Ba5As4 (space group #64) by r2SCAN+rVV10 => magnetization M 0.00 μB per atom
SmOAt (space group #129), temperature: 300 by r2SCAN+rVV10 => maximum over directions of the lattice thermal conductivity (LTC) at 300 K using r²SCAN with a dispersion correction 6.8 W m⁻¹ K⁻¹, r2SCAN-BTE orientationally averaged lattice thermal conductivity at 300 K in the isotopically pure limit 4.88 W m⁻¹ K⁻¹, proportion of heat-carrying phonon scattering due to four-phonon interactions in an r2SCAN BTE calculation at 300 K 9 %, cutoff MFP giving half of the total lattice thermal conductivity at 300 K by the BTE with the r2SCAN meta-GGA 18.8 nm
La4Ge3 (space group #220) by r2SCAN => r2SCAN full-QHA average linear CTE at 300 K 10.5 ppm/°C, degree of cancellation of the positive thermal expansivity contribution by negative-γ phonon modes at T = 300 K (r2SCAN meta-GGA) 0.0 %
TiSb12O20 (space group #197) by r2SCAN => largest principal effective mass of holes 1.68 m_e, vertical energy spacing from the valence band edge to the next band below 0.00 eV, smallest splitting between the lowest and next conduction bands near the conduction band minimum 0.00 eV, minimum energy spacing between the highest and second-highest valence bands near the band edge 0.00 eV, splitting between the spin-up and spin-down conduction band minima 0.00 eV, depth of the highest opposite-spin valence state below the valence band maximum 0.00 eV
CrB-type SrSi (space group Cmcm) by r2SCAN, for the best-conducting or the mean polarisation => lowest plasmon energy for the most conductive or the average polarisation 12.18 eV
WFeSi (space group F-43m) by HSE06 => calculated smallest valence-to-conduction band separation at the same k-point 1.44 eV
KSrIr (space group #164) by r2SCAN+rVV10 (remark: the magnetic order is undecided) => maximum atomic magnetic moment μ_max 0.60 Bohr magnetons, μ_0M 0.00 T, absolute spin polarisation at the Fermi level 0.0 %, min(E_non-FM) − E_FM -4 meV per magnetic atom
MnBr3 (space group #146) by r2SCAN+rVV10 => atomic volume 27.1 Å³/atom
TiCoAs (space group Pnma) by r2SCAN => formation enthalpy -0.76 eV/atom
K3NaMo2O8 (space group P-3m1) by HSE06 => magnetization M 0.00 μB per atom
SnSeS (space group #11) by DD-r2SCANH with spin-orbit coupling => calculated bandgap energy 1.81 eV; vs experiment: SnSeS (alloy, P-3m1): band gap 1.59 eV (nanostructure, diffuse reflectance)
Tc3Si2 (space group I4/mmm) by r2SCAN => volumetric mass density 8.93 g/cc, cohesive energy per atom 6.05 eV/atom, total density of states (TDOS) at E_F 0.294 per eV per atom